Simulation summary

[GW (G0W0@PBE)] cubic SrTiO3 (Pm-3m): theoretical energy gap = 3.39 eV [experiment: band gap 3.3 eV (perovskite)]
[DFT-PBE] Ba₃Sr₂Ta₂Nb₂O₁₅ (P3m1, #156), neutral missing oxygen atom (VO) (site 1 of 5), cell size N_atoms = 24 (remark: doubtful: the moment doesn't fit the electron count, so bands are partly filled on this k-mesh): net magnetic moment of the simulation cell (spin only) = 0.690 μ_B, maximum local spin moment = 0.240 μ_B